{"formula": "LaO8V2Y", "sg": "I-4", "case": "biaxial ε∥ = -3%, (100) plane", "xc": "r2SCAN meta-GGA", "strain-induced change in total energy [meV atom⁻¹]": 14.26, "⟨σ∥⟩ (tension positive) [GPa]": -6.139}
{"formula": "AlB4N5", "sg": "Imm2", "xc": "TPSS", "calculated direct gap Eg,dir [eV]": 3.351}
{"formula": "CaCdNaP", "sg": "F-43m", "xc": "PET-OMAD-S (machine-learned potential)", "K0 [GPa]": 38}
{"formula": "AsGaPTl", "sg": "R3m", "xc": "DFT (PBEsol)", "enthalpy of formation [eV/atom]": -0.03}
{"formula": "AlN", "case": "biaxial ε∥ = -3.6%, (10-10) plane", "xc": "r2SCAN meta-GGA", "c lattice constant [Å]": 4.796, "density [g/cc]": 3.446, "average nearest-neighbor distance [Å]": 1.856, "shortest bond length from N to its first coordination sphere [Å]": 1.856, "largest N–ligand distance in the first coordination shell [Å]": 1.871, "εzz (z normal to the (10-10) plane) [%]": 2.338, "measured": "unstrained AlN (hexagonal, P63mc): density 3.25 g/cm³ (293 K); unstrained AlN (wurtzite, P63mc): a = 3.111, c = 4.978 Å (298 K)"}
{"formula": "La3MgN", "sg": "P4/mmm", "xc": "DFT (PBEsol)", "C33 [GPa]": 49.60, "C44 [GPa]": 37.32, "ħω_p (directional average) [eV]": 4.119, "bare in-plane plasma frequency ωp,ab [eV]": 4.233, "ωp ∥ c [eV]": 3.879, "bulk resistivity × MFP, directional mean [10⁻¹⁶ Ω m²]": 13.63}
{"formula": "BaGaHgPd", "sg": "R3m", "xc": "HSE06 hybrid DFT", "DOS near EF (about ±0.2 eV) [states/eV per atom]": 0.457, "mean carrier speed at the Fermi energy [10⁵ m/s]": 6.545, "GH [GPa]": 16.26, "VRH Young's modulus [GPa]": 43.88, "C11 [GPa]": 79.73, "C12 [GPa]": 43.77}
{"formula": "RhTi3Zn2", "sg": "P4mm", "xc": "r2SCAN meta-GGA", "lowest zone-center optical phonon frequency (negative if imaginary) [cm-1]": 125.3}
{"formula": "scheelite GeO4Zr", "case": "biaxial ε∥ = +3%, (001) plane", "xc": "DD-r²SCANH", "calculated VBM–CBM gap [eV]": 6.12}
{"formula": "GaVO4", "sg": "I-4", "case": "at 4 GPa", "xc": "PET-MAD-S 1.6 (machine-learned potential)", "lowest zone-center optical phonon frequency (negative if imaginary) [cm-1]": 147.0}
{"formula": "cubic F2Sr", "sg": "Fm-3m", "case": "relaxed from the fluorite structure", "xc": "PET-OMAD-S (machine-learned potential)", "K0 [GPa]": 74, "measured": "bulk modulus 71.4 GPa (at 298 K, by ultrasonic pulse superposition, on a single crystal)"}
{"formula": "C2HgN2S2", "sg": "P21/c", "case": "with the lattice vectors of C2HgN2Se2", "xc": "MN12-SX", "calculated direct gap Eg,dir [eV]": 3.878}
{"formula": "ordered Hf0.5Zr0.5Se1.5Te0.5", "sg": "P3m1", "case": "biaxial ε∥ = +2%, (0001) plane", "xc": "rev-vdW-DF2", "remark": "without LO-TO splitting", "highest Γ-point phonon frequency [cm-1]": 237}
{"formula": "Cr2MoN4V", "sg": "P3m1", "xc": "HSE06 hybrid DFT", "volume per atom [Å^3/atom]": 8.5}
{"formula": "Nb2AlC", "sg": "R-3m", "case": "+1.5% biaxial strain in the (0001) plane", "xc": "HSE06 hybrid DFT", "lowest zone-center optical phonon frequency (negative if imaginary) [cm-1]": 170.4}
{"formula": "ZrSi2CGe2", "sg": "Imm2", "case": "-1.5% biaxial strain in the (100) plane", "xc": "HISS", "calculated VBM–CBM gap [eV]": 0.00}
{"formula": "AlW4", "sg": "I4/m", "xc": "PET-MAD-S 1.6 (machine-learned potential)", "lowest zone-center optical phonon frequency (negative if imaginary) [cm-1]": 139.9}
{"formula": "K2SnTe4Zn", "sg": "I-42m", "xc": "DFT (PBEsol)", "volume per atom [Å^3/atom]": 31.9}
{"formula": "AlPt4Ti", "sg": "Cmmm", "case": "biaxial ε∥ = +1%, (001) plane", "xc": "PBEsol+DMFT", "largest screened d-shell local moment in the paramagnetic phase [μ_B]": 0.071, "instantaneous d-shell moment (maximum over sites) [μ_B]": 1.530, "mass enhancement m*/m": 1.041}
{"formula": "As2CaNiV", "sg": "I-4m2", "xc": "N12", "magnetic moment per atom [μB per atom]": 0.15}
{"formula": "ordered Zr0.5Ti1.5CS", "sg": "P3m1", "xc": "DFT-LDA", "volume per atom [Å^3/atom]": 12.5}
{"formula": "ordered Cd0.25Hg0.75Te", "sg": "R3m", "xc": "HISS", "volume per atom [Å^3/atom]": 34.6}
{"formula": "Ga2PSb", "sg": "R3m", "case": "+2.4% biaxial strain in the (0001) plane, other dimensions held", "xc": "HSE06 hybrid DFT", "strain-induced change in total energy [meV atom⁻¹]": 13.58, "⟨σ∥⟩ (tension positive) [GPa]": 3.497}
{"formula": "CdCu2GeTe4", "sg": "I-42m", "case": "P = 1 GPa", "xc": "r2SCAN meta-GGA", "volume per atom [Å^3/atom]": 28.1}